[HSE06+D3(BJ)] SnTe2 (No. 186), -3% uniaxial strain parallel to [0001] (remark: doubtful): N(E) within ~0.2 eV of E_F = 0.223 states/eV per atom
[HSE06+D3] δ-GaSe, -1.2% uniaxial strain parallel to [1-100]: calculated min. direct gap = 2.038 eV, strain energy E_s = 0.752 meV/atom, uniaxial stress (tension positive) = -1.136 GPa; vs experiment: GaSe (P63mc): band gap = 2.3 eV (film, 3 layers, 77 K, scanning tunnelling spectroscopy)
[r2SCAN] AsGeLa4Se2 (No. 74), ordering with Imma symmetry, 46% of pairs unlike: N(E) within ~0.4 eV of E_F = 0.307 states/eV per atom, relative energy vs. P2/m ordering = -0.032 meV/atom
[G0W0+BSE] GeO4Ti (No. 119): binding energy of the lowest zero-momentum exciton = 0.550 eV, lowest bright exciton energy = 4.052 eV, BSE refractive index at 589 nm = 2.211
[r2SCAN] Ga2Ru8TaZr5 (No. 10), (100) in-plane biaxial strain of +0.8%: volume = 16 Å^3/atom
[PBEsol] Al2CoCuRu (No. 99), +5.4% [001]/[100] shear strain: N(E) within ~0.2 eV of E_F = 0.701 states/eV per atom, strain energy E_s = 14.86 meV/atom, shear stress = 7.194 GPa
[r2SCAN] Ca2Ga3MgPd4 (No. 115): ΔE_f = -0.8 eV atom⁻¹
[r2SCAN] TiNiAl4 (F222): ΔE_f = -0.2 eV atom⁻¹